Task: estimate the MACE-MPA-0 (machine-learned potential) result for tetragonal Au3Na5O4 (No. 139).
Answer: cell volume per atom 16.6 Å³/atom

In experiments on CaH2 (Pnma) at ambient pressure, the volume is 12.25 Å³/atom (150 K, diffraction).
Q: What does GGA-PBEsol give for cubic calcium hydride (No. 225) (under 4.5 GPa)?
A: The cell volume per atom is 11.9 Å³/atom.

Task: estimate the GGA-PBEsol result for rhombohedral ordered Sc0.5Al0.5N (No. 166).
Answer: cell volume per atom 9.8 Å³/atom

Task: estimate the GFN1-xTB (tight binding) result for orthorhombic CSi9 (No. 44).
Answer: cell volume per atom 19.4 Å³/atom

Q: What does PET-OMAD-S (machine-learned potential) give for tetragonal In4NP2Sb (No. 115)?
A: The cell volume per atom is 24.4 Å³/atom.

Experimentally, unstrained AuCd (Pm-3m) has a volume of 18.30 Å³/atom (diffraction).
Q: What does PET-MAD-S 1.6 (machine-learned potential) give for B2 AuCd (No. 221) (biaxially strained by +2.4% in the (001) plane)?
A: The cell volume per atom is 18.9 Å³/atom.

Q: What does LDA give for PtCoSi2 (Pmc21) (-1.2% uniaxial strain along [100])?
A: The cell volume per atom is 12.8 Å³/atom.

In experiments on S (Fddd), the volume is 25.76 Å³/atom (298 K, diffraction).
Task: estimate the PET-OMAD-S+D3(BJ) (machine-learned potential) result for trigonal sulfur (No. 154).
Answer: cell volume per atom 20.8 Å³/atom

Task: estimate the GGA-PBE result for monoclinic Ir2B3 (No. 12) (-0.75% [001] uniaxial strain).
Answer: cell volume per atom 10.2 Å³/atom

Task: estimate the SevenNet-0 (machine-learned potential) result for rhombohedral Li2TaNbO6 (No. 148) (under 6 GPa).
Answer: cell volume per atom 10.5 Å³/atom

Task: estimate the GGA-PBEsol result for monoclinic RuPdTi2Ge4 (No. 6).
Answer: cell volume per atom 15.8 Å³/atom

Task: estimate the GGA-PBEsol result for orthorhombic Hf2VCN2 (No. 44) (biaxially strained by -4.5% in the (010) plane) (remark: not the ground state; doubtful).
Answer: cell volume per atom 10.0 Å³/atom

Q: What does GGA-PBE give for tetragonal MnFeNi6 (No. 123)?
A: The cell volume per atom is 11.3 Å³/atom.

Task: estimate the PBE+U result for Rb2CoSe2O6 (C2/m).
Answer: cell volume per atom 16.6 Å³/atom

Q: What does GGA-PBEsol give for hexagonal Pd2Ge (No. 194)?
A: The cell volume per atom is 14.9 Å³/atom.

Experimentally, LuTaO4 (P2/c) has a volume of 11.92 Å³/atom (diffraction).
Task: estimate the MACE-MPA-0 (machine-learned potential) result for tetragonal lutetium tantalate (No. 115).
Answer: cell volume per atom 11.2 Å³/atom

Q: What does r²SCAN give for hexagonal Ti3V2Si3 (No. 193) (biaxially strained by +1.5% in the (10-10) plane)?
A: The cell volume per atom is 14.5 Å³/atom.

Task: estimate the GGA-PBEsol result for tetragonal Mg3PdNi8 (No. 115).
Answer: cell volume per atom 12.4 Å³/atom

Task: estimate the LAK result for orthorhombic Hf3SiO8 (No. 71) (biaxially strained by -1.5% in the (100) plane).
Answer: cell volume per atom 11.1 Å³/atom

In the lab, unstrained MoGe2 (Pnma) shows a volume of 15.65 Å³/atom (diffraction).
Q: What does GGA-PBE give for tetragonal molybdenum digermanide (biaxially strained by +1% in the (001) plane)?
A: The cell volume per atom is 15.6 Å³/atom.

Task: estimate the PET-OMAD-S (machine-learned potential) result for rhombohedral SrAl2ZrO6 (No. 155) (under 16 GPa).
Answer: cell volume per atom 9.4 Å³/atom

Task: estimate the GGA-PBE result for gamma-Nb4N3 (I4/mmm).
Answer: cell volume per atom 12.0 Å³/atom

Q: What does GGA-PBEsol give for hexagonal CoInSn2 (No. 187)?
A: The cell volume per atom is 21.7 Å³/atom.

Experimentally, GaAgTe2 (I-42d) has a volume of 29.51 Å³/atom (diffraction).
Q: What does LDA give for tetragonal GaAgTe2 (No. 113)?
A: The cell volume per atom is 25.0 Å³/atom.